Computed values

Compound, Space group, Method, Average volume per atom [Å³/atom], expt.
ScAlCO, R-3m, HSE06, 11.6, "volume = 11.55 Å³/atom (293 K, diffraction)"
rhombohedral InGaO3, "R-3, #148", HSE06, 11.1, InGaO3 (P63/mmc): volume = 11.42 Å³/atom (diffraction)
orthorhombic NaSnAs, "Pca2_1, #29", r²SCAN, 26.0, -
monoclinic RbHgGeF6, "C2/m, #12", HSE06, 17.6, -
orthorhombic NaSrAs, "Pnma, #62", r2SCAN+rVV10, 26.8, NaSrAs (P-62m): volume = 27.04 Å³/atom (diffraction)
RbNa3TiS4, R3m, HSE06, 31.3, -
triclinic TiTaH7As4O18, "P1, #1", r²SCAN, 11.0, -
ThNF, R-3m, r2SCAN+rVV10, 15.6, -
rhombohedral Sc2Cd6SnC, "R3m, #160", r²SCAN, 20.9, -
NaPdTe, F-43m, r²SCAN, 22.4, -
wurtzite-stannite copper zinc germanium sulfide, -, r2SCAN+rVV10, 18.3, -
antiperovskite Mg3SbN, -, r²SCAN, 16.4, -